Formula, Symmetry, observed, Theory, Formation energy from the elements [eV per atom]
Rh2O3, R-3m, "Rh2O3 (phase not stated): formation enthalpy = -383 kJ/mol, or -0.7939 eV/atom (298 K)", DFT-r2SCAN, -0.64
inverse spinel CuFe2O4, Imma, "CuFe2O4 (phase not stated): formation enthalpy = -230.69 kcal/mol (single crystal, 298 K)", DFT-r2SCAN, -1.28
Li2Fe3O5, P1, -, r2SCAN+U, -1.82
Li3BeTeBr3, P3m1, -, DFT-r2SCAN, -1.38
AgHgSBr, P2/m, -, r2SCAN+rVV10, -0.36
Li5GeP3, C2/m, -, r2SCAN+rVV10, -0.66
FeNbO4, F-43m, -, DFT-PBE, -2.04
ErIrGe, Pnma, -, DFT-PBE, -0.93
SrB2OF6, C2/c, -, DFT-PBE, -3.14
PbS2O7, C2/c, -, DFT-PBE, -1.30
Fe7RhH, Cm, -, DFT-r2SCAN, -0.05
ScNiSi2, Cmcm, -, DFT-r2SCAN, -0.77
Cs2NaTlF6, Fm-3m, -, HSEsol, -2.56
BaNb2O6, P2_1/c, -, DFT-PBE, -2.86
2H-GaS, -, formation enthalpy = -210 kJ/mol (298 K), r2SCAN+rVV10, -0.77
CsTaI6, P-31c, -, r2SCAN+rVV10, -0.78
HfMoB4, P6/mmm, -, DFT-r2SCAN, -0.66
LiCdBi, F-43m, -, r2SCAN+rVV10, -0.32
(CNCl)(CCl4), Cc, -, r2SCAN+D4, -0.05
LiMnVS3, R3c, -, DFT-r2SCAN, -1.23
Li3RhSi, R-3m, -, r2SCAN+rVV10, -0.43
LiZn4N3, Cm, -, DFT-r2SCAN, -0.13
Rb2Li3Mn3O8, F222, -, r2SCAN+U, -1.65
Cs2SiP2, Ibam, -, HSEsol, -0.57
Sc2Zr3Sb4, P6_3/mcm, -, DFT-r2SCAN, -0.80
Li3TaS4, P2/c, -, DFT-r2SCAN, -1.39
KPt4P, C2/m, -, DFT-r2SCAN, -0.35
Re3S4Cl, P-1, -, DFT-PBE, -0.62
HfGeS, P4/nmm, -, DFT-PBE, -1.05
NiMnO3, R3c, -, r2SCAN+rVV10, -1.74
Tb3BiO6, R3, -, DFT-r2SCAN, -3.17
AcPtGe, P6_3/mmc, -, DFT-r2SCAN, -1.14